- monoclinic titanium trisulfide (TiS<sub>3</sub>) (P2<sub>1</sub>/m): DFT-HSE06 lattice parameter a 5.004 Å, unit cell dimension b 3.397 Å, unit-cell parameter c 9.488 Å, β 96.64 deg [lab value: a = 4.973, b = 3.405, c = 8.815 Å (powder XRD at room temperature, on the paper's own axes)]
- germanium (Ge): r2SCAN+D3 lattice parameter a 5.648 Å [lab value: a = 5.658 Å (diamond, table headed low temperature)]
- CeCu2Si2 (#139): rev-vdW-DF2 lattice parameter a 4.076 Å, unit-cell parameter c 9.777 Å [lab value: a = 4.094, c = 9.93 Å (ThCr2Si2 type, 298 K)]
- CdI2-type nickel ditelluride: optB86b-vdW lattice parameter a 3.866 Å, unit-cell parameter c 5.235 Å [lab value: a = 3.89, c = 5.286 Å (CdI2 type, second preparation, X-ray powder diffraction)]